Formula & Symmetry & experiment & Functional & Calculated minimum direct band gap [eV] \\
\hline
zinc-blende copper(I) chloride & F-43m & band gap = 3.4 eV & B3LYP & 2.57 \\